Simulation summary

Compound	Symmetry	Case	Theory	Remark	Result	observed
Ba3MgO	Pm-3m, No. 221	+1% biaxial strain in the (001) plane	SevenNet-0 (machine-learned potential)	-	lowest zone-center optical phonon frequency (negative if imaginary) 51.21 cm⁻¹	-
Pb4S2SeTe	C2/m, No. 12	-	r²SCAN	-	average volume per atom 29.3 Å^3/atom	-
NbW3Mo6	Amm2, No. 38	-	r2SCAN+SOC	-	density of states within about 0.4 eV of the Fermi energy 0.476 states/eV per atom	-
SnO2	P21	-	N12-SX	-	calculated energy gap 3.81 eV	SnO2 (P42/mnm): band gap 3.6 eV (n-type)
Sc2BiSb5S12	P1, No. 1	-	PBEsol	doubtful	hole effective mass (harmonic mean over directions) 0.653 mₑ	-
In2AlN3	Fmm2, No. 42	-	PBEsol	-	lowest zone-center optical phonon frequency (negative if imaginary) -214.7 cm⁻¹	-
Cd4SSeTe2	P-42m, No. 111	+2.25% shear strain between [001] and [100]	HSE06	-	lowest zone-center optical phonon frequency (negative if imaginary) 43.08 cm⁻¹	-
NaAgZnSnS4	I-4, No. 82	-	r²SCAN	-	ΔHf -0.73 eV/atom	-
KTlAu2Te2	C2/m	-	PBEsol	-	density of states within about 0.4 eV of the Fermi energy 0.063 states/eV per atom	-
W2IrRh	P4/mmm, No. 123	-	PET-OMAD-S (machine-learned potential)	-	Voigt–Reuss–Hill shear modulus 160.3 GPa; E_Hill 408.3 GPa; elastic stiffness c11 604.5 GPa; elastic stiffness c12 98.47 GPa; elastic stiffness c13 196.2 GPa; elastic stiffness c33 518.7 GPa	-
CoAsS	Pmn21	-	PET-OMat-S (machine-learned potential)	without LO-TO splitting	ω_max(Γ) 360 cm⁻¹	-
MgCd5Te6	P3m1, No. 156	-	HSE06	-	calculated smallest valence-to-conduction band gap at the same k-point 1.728 eV	-
MoNiRu	P-6m2, No. 187	-	PBEsol	-	elastic stiffness c13 198.0 GPa; elastic stiffness c33 421.2 GPa; elastic stiffness c44 44.51 GPa; νH 0.382; vL (polycrystal) 5.921 km/s; S-wave velocity of the polycrystalline material 2.588 km/s	-
pyrite-type germanium dioxide	-	-	r2SCAN+D3(BJ)-ATM	-	calculated energy gap 1.99 eV	GeO2 (rutile, P42/mnm): band gap 4.68 eV (10 K, optical absorption)
BaGaInS4	P4/nbm, No. 125	on the lattice of SrGaInS4	r²SCAN	-	lowest zone-center optical phonon frequency (negative if imaginary) 41.14 cm⁻¹; ε∞ (isotropic average) 5.137; direction-averaged n(0) 2.267; optical birefringence (extraordinary minus ordinary) 0.254	-
Ca2N2H	C2/c, No. 15	-	r2SCAN+SOC	doubtful: it includes the strain energy of another functional's geometry	ΔHf -0.72 eV/atom	-